cubic trizinc dinitride by HSE → calculated maximum bandgap in the neighbourhood of the Fermi energy 0.890 eV, calculated energy gap between occupied and unoccupied states 0.890 eV [experiment: Zn3N2 (cubic anti-bixbyite, Ia-3): optical gap = 1.35 eV (film, optical transmittance and reflectance)]
NaCaYF6 (P3, #143), neutral H in an interstitial position, 27-atom cell, from the pure elements by MS1 (remark: doubtful: it includes the strain energy of another functional's geometry) → defect formation energy 2.95 eV
Zr2TiNi (P4mm, #99) by GGA-PBEsol → E_form -0.19 eV per atom
Sr3GeN3 (R-3, #148) by MACE-MPA-0 (machine-learned potential) → average volume per atom 19.1 Å³/atom
(101) Mg4NiCu surface (P4/mcc, #124), 8.0 Å film by GGA-PBEsol → electronic DOS in a window of about ±0.2 eV centered on the Fermi energy 0.439 states/eV per atom
Ti5Ge3 (P-31m, #162), Sn on the Ge site, 1 in 18 by vdW-DF3-opt1 → electronic DOS in a window of about ±0.4 eV centered on the Fermi energy 0.785 states/eV per atom
(100) RhAg2F8 surface (C2/m, #12), 9.6 Å film by DFT-LDA → electron work function 7.55 eV
SrRhO6I (P312), (11-20) surface, 5.2 Å film by GGA-PBEsol → E_vac − E_VBM 5.47 eV